DFT results

Mo₂Nb (P-3m1, No. 164)
functional: PBEsol
remark: without LO-TO splitting
highest phonon wavenumber at q = 0 (without LO–TO splitting): 239 cm⁻¹

NbAs2 (C2/m)
functional: HSE06
calculated bandgap: 0.0 eV
experiment: band gap 0 eV (a metal, no gap)

anti-CdCl2-type caesium oxide, under an applied pressure of 1.5 GPa
functional: PET-OMAD-S (machine-learned potential)
B_0: 18 GPa

ordered GeS₀.₅Te₀.₅ (R3m, No. 160), biaxially strained by -0.75% in the (0001) plane
functional: rev-vdW-DF2
B_0: 41 GPa

Al₄TaW (P4/mmm, No. 123)
functional: r2SCAN
mean density of states in a window of roughly ±0.2 eV centred on E_F: 0.709 states/eV per atom
polarization-averaged intraband plasma energy: 4.796 eV
free-carrier plasma energy in the ab plane: 5.409 eV
free-carrier plasma energy in the c direction: 3.242 eV
directionally averaged resistivity–mean free path product: 10.04 10⁻¹⁶ Ω m²
product of resistivity and electron mean free path in the ab plane: 8.130 10⁻¹⁶ Ω m²

Zr2TiC3 (P-3m1)
functional: vdW-DF2
mean density of states in a window of roughly ±0.2 eV centred on E_F: 0.156 states/eV per atom

zincblende zinc sulphide, biaxially strained by +1.6% in the (001) plane
functional: PBEsol
v_L (polycrystal): 5.398 km/s
S-wave velocity of the polycrystalline material: 2.872 km/s
Debye temperature from elastic wave velocities: 355.6 K
experiment: unstrained ZnS (sphalerite, F-43m): longitudinal speed of sound 5.38 km/s (isotropic polycrystalline average), transverse speed of sound 2.56 km/s; unstrained ZnS (β (cubic), F-43m): Debye temperature 340 K (single crystal)

Heusler Au₂InSc
functional: PBEsol
remark: without LO-TO splitting
highest phonon wavenumber at q = 0 (without LO–TO splitting): 184 cm⁻¹